First-principles data

[AM05] Fe2Ga2Ge (space group P-3m1) (remark: not the ground state): volume = 14 Å³/atom
[PET-OMAD-S (machine-learned potential)] NaAgHgSiSeTe₃ (space group P1, No. 1): volume = 29 Å³/atom
[PET-OMAD-S+D3(BJ) (machine-learned potential)] InGaSSe (space group P3m1, No. 156), (0001) in-plane biaxial strain of -1.5%: volume = 23 Å³/atom
[r2SCAN+SOC] Mg₄Pt₃AuGa₂ intermetallic (space group C2, No. 5): volume = 18 Å³/atom
[HISS] GaAl₄AsSb₄ (space group R3m, No. 160): volume = 28 Å³/atom
[r²SCAN] barium gold oxide (Ba₂AuO₃) (space group Immm, No. 71): volume = 18 Å³/atom
[LDA] MgSb₂F₈ (space group C2/m, No. 12) (remark: doubtful: it relaxed to a cell whose proportions differ from the given one's by over 8%): volume = 13 Å³/atom
[HSE06] scandium chromium gold carbide (Sc₂CrAuC) (space group P4/mmm, No. 123), under 4 GPa: volume = 16 Å³/atom
[rVV10] SnPbF2Br2 (space group Pm): volume = 27 Å³/atom
[HSE06] La₄In₄SeS (space group C2/m, No. 12): volume = 29 Å³/atom
[r²SCAN] In2AlGaSe4 (space group Cm): volume = 28 Å³/atom
[r2SCAN+SOC] rubidium palladium mercury chloride (Rb₂PdHg₂Cl₈) (space group C2/m, No. 12): volume = 28 Å³/atom [lab value: volume = 27.85 Å³/atom (diffraction)]
[PBEsol] CsInO2 (space group R-3m): volume = 17 Å³/atom
[MACE-MPA-0+D3(BJ) (machine-learned potential)] In₄Se₃S (space group R3m, No. 160), -0.5% strain applied along the [112̄0] axis: volume = 29 Å³/atom
[PET-MAD-S 1.6 (machine-learned potential)] KBaSF (space group P4/nmm, No. 129): volume = 26 Å³/atom
[r²SCAN] titanium platinum silicide (TiPtSi) (space group F4̄3m, No. 216), under 2 GPa: volume = 17 Å³/atom
[SevenNet-l3i5 (machine-learned potential)] GaB₂P₂Sb (space group P3m1, No. 156), under 5 GPa: volume = 16 Å³/atom
[WC] rock-salt SnS: volume = 24 Å³/atom [lab value: volume = 24.39 Å³/atom (diffraction)]
[r²SCAN] strontium silver sulfide (SrAg₂S₂) (space group P3̄m1, No. 164): volume = 22 Å³/atom
[r2SCAN+D3(BJ)] WTiSe3Te (space group P3m1), -4.5% biaxial strain in the (0001) plane: volume = 21 Å³/atom
[r²SCAN] BaRh₃Sn₂ intermetallic (space group P6/mmm, No. 191): volume = 21 Å³/atom
[r2SCAN+rVV10] lithium bismuth sulfide (LiBiS) (space group P2₁/m, No. 11): volume = 24 Å³/atom
[HSE06] calcium gold arsenide (CaAuAs) (space group P6̄m2, No. 187), +3% strain applied along the [11̄00] axis: volume = 23 Å³/atom
[TM] NaRhS2 (space group R-3m): volume = 17 Å³/atom
[r²SCAN] Ac₂NOBr (space group I4̄m2, No. 119): volume = 25 Å³/atom
[r2SCAN+SOC] iridium ruthenium germanide (IrRuGe) (space group P6̄2m, No. 189): volume = 15 Å³/atom
[LDA] molybdenum iridium silicide (Mo₂IrSi₃) (space group P4/mmm, No. 123): volume = 13 Å³/atom
[optB88-vdW] hexagonal La₂O₃: volume = 16 Å³/atom [lab value: La2O3 (Ia-3): volume = 18.62 Å³/atom (diffraction)]
[HSE06] α-AgAlO₂: volume = 11 Å³/atom [lab value: AgAlO2 (P63/mmc): volume = 11.09 Å³/atom (diffraction)]
[PBEsol] C₃Si₄Ge₇ (space group R3m, No. 160): volume = 17 Å³/atom
[HSE06] lanthanum platinum silicide (LaPtSi) (space group Fdd2, No. 43): volume = 22 Å³/atom
[r²SCAN] fluorite-type PtAl₂: volume = 17 Å³/atom [lab value: volume = 17.20 Å³/atom (diffraction)]